crystal & space group & system & theory & result & experiment \\
\hline
HfSn3O8 & P-42m & - & HSE & calculated minimum direct band gap 3.294 eV & - \\
alpha-quartz GeO₂ & #152 & - & SevenNet-l3i5 (machine-learned potential) & V/N 14.4 Å3/atom & volume 13.54 Å³/atom (298 K, diffraction) \\
W₂MoO₉ & #164 & - & BLYP & ΔEf -2.23 eV atom⁻¹ & - \\
MgHfSi₂O₇ & #5 & +1.2% biaxial strain in the (010) plane & HSE06@PBE & calculated band gap 6.63 eV & - \\
ordered In₀.₅Al₀.₅Sb & #8 & +1% biaxial strain in the (100) plane & GGA-PBE & V/N 26.3 Å3/atom & - \\
Mg₄PbSiO₈ & #216 & - & optB88-vdW & bulk modulus B 134 GPa & - \\
CaTeO3 & P21/m & - & r²SCAN & mh* (harmonic average over directions) 3.365 m₀ & - \\
Ga₂AlAsSb₂ & #44 & -3% biaxial strain in the (001) plane & r²SCAN & E_strain 16.36 meV per atom; mean biaxial stress (tension positive) -3.320 GPa & - \\